Formula & Symmetry & Case & experimental value & Method & Remark & Result \\
\hline
MgSn3Cd2O6 & P4mm, tetragonal & at 3 GPa & - & LDA & - & hole mass (harmonic mean over directions) 0.795 m_e \\
HfGeO4 (hafnium germanate) & C2/m, monoclinic & - & - & r2SCAN & - & hole mass (harmonic mean over directions) 2.322 m_e \\
Pb3ZrTi2O9 & P4mm & - & - & PBE & - & hole mass (harmonic mean over directions) 0.607 m_e \\
Sn3TiS4Se4 & P-3m1 & - & - & GLLB-SC & - & hole mass (harmonic mean over directions) 0.570 m_e \\
WMo3Se2Te6 & P3m1 & +3% uniaxial strain along [1-100], other dimensions held & - & rev-vdW-DF2 & - & hole mass (harmonic mean over directions) 1.466 m_e; energy relative to the unstrained cell 8.556 meV/atom; uniaxial stress, positive in tension 3.776 GPa \\
Al4Sb3P & P-43m & - & - & PBEsol & - & hole mass (harmonic mean over directions) 0.197 m_e \\
CuTaS3 & Pnma, orthorhombic & +2% biaxial strain in the (001) plane, other dimensions held & - & PBEsol & - & hole mass (harmonic mean over directions) 1.302 m_e; energy relative to the unstrained cell 6.132 meV/atom \\
MgPb4Se3Te2 & Cm & +1.5% shear strain between [100] and [010] & - & PBE & - & hole mass (harmonic mean over directions) 0.205 m_e; energy relative to the unstrained cell 0.278 meV/atom; shear stress 0.199 GPa \\
Hf3GeO8 & P-43m, cubic & - & - & PBE & doubtful & hole mass (harmonic mean over directions) 2.721 m_e \\
SnSiO4 & C2, monoclinic & +1.5% biaxial strain in the (100) plane & - & PBE & - & hole mass (harmonic mean over directions) 1.889 m_e; energy relative to the unstrained cell 1.006 meV/atom; mean in-plane stress, positive in tension 0.832 GPa \\
ZrGeO4 (zirconium orthogermanate) & Cmmm, orthorhombic & - & - & PBE & - & hole mass (harmonic mean over directions) 1.805 m_e \\
SnMoO5 & Pmn21, orthorhombic & - & - & PBEsol & - & hole mass (harmonic mean over directions) 2.915 m_e \\
cubic perovskite calcium hafnium oxide & - & at 8 GPa & - & PBEsol & doubtful & hole mass (harmonic mean over directions) 1.277 m_e \\
ferruccite (NaBF4) & Cmcm & - & - & r2SCAN & doubtful & hole mass (harmonic mean over directions) 6.034 m_e \\
ScInGa2O6 & R3, rhombohedral & at 6 GPa & - & PBE & doubtful & hole mass (harmonic mean over directions) 2.826 m_e \\
Pb2HfTiO6 & P4mm & -1% biaxial strain in the (001) plane & - & PBEsol & - & hole mass (harmonic mean over directions) 0.497 m_e; energy relative to the unstrained cell 2.020 meV/atom; mean in-plane stress, positive in tension -2.313 GPa \\
CdZnGe2O6 & R3 & on the lattice of CdZnHf2O6 & - & PBEsol & doubtful & hole mass (harmonic mean over directions) 2.036 m_e \\
Cd5SeTe4 & I-4 & - & - & PBEsol & - & hole mass (harmonic mean over directions) 0.136 m_e \\
WMoO6 & - & sheet, +2.4% biaxial strain in its plane & - & PBEsol & - & hole mass (harmonic mean over directions) 1.273 m_e; energy relative to the unstrained cell 11.34 meV/atom \\
Ga2SeS & - & sheet & - & PBE+SOC & doubtful & hole mass (harmonic mean over directions) 3.368 m_e \\
BaPbF4 & P4/nmm & - & - & rev-vdW-DF2 & - & hole mass (harmonic mean over directions) 4.965 m_e \\
Mg2Zn5S6Se & R3m & - & - & LDA & - & hole mass (harmonic mean over directions) 0.561 m_e \\
CdZnSnO4 & Pmc21, orthorhombic & - & - & PBE & doubtful & hole mass (harmonic mean over directions) 1.700 m_e \\
Sr2BiTaO6 & Pmm2, orthorhombic & - & - & PBE & - & hole mass (harmonic mean over directions) 1.176 m_e \\
Cd2HgZnS4 & P3m1, trigonal & +1.6% biaxial strain in the (0001) plane, other dimensions held & - & PBE & - & hole mass (harmonic mean over directions) 0.261 m_e; energy relative to the unstrained cell 4.236 meV/atom; mean in-plane stress, positive in tension 1.829 GPa \\
Be2GaN2Cl & P-6m2 & on the lattice of Be2LuN2Cl & - & PBEsol & doubtful & hole mass (harmonic mean over directions) 0.865 m_e \\
WMoSe2Te2 & P-6m2 & - & - & TASK & - & hole mass (harmonic mean over directions) 1.004 m_e \\
wurtzite copper monochloride & - & +0.8% uniaxial strain along [1-100] & unstrained CuCl (F-43m): hole mass 2 m_e (experimental value from a literature table) & PBE & - & hole mass (harmonic mean over directions) 0.901 m_e; energy relative to the unstrained cell 0.122 meV/atom; uniaxial stress, positive in tension 0.248 GPa \\
ScGeBiTe4 & - & sheet & - & GLLB-SC & - & hole mass (harmonic mean over directions) 0.476 m_e \\
SrZrO3 (strontium zirconium trioxide) & Imma, orthorhombic & - & - & PBEsol & doubtful & hole mass (harmonic mean over directions) 2.233 m_e \\
Cu2ScAlO4 & C2/m, monoclinic & - & - & PBE+U & doubtful & hole mass (harmonic mean over directions) 3.958 m_e \\
TaNbV2O10 & Pm, monoclinic & - & - & PBEsol & - & hole mass (harmonic mean over directions) 1.986 m_e \\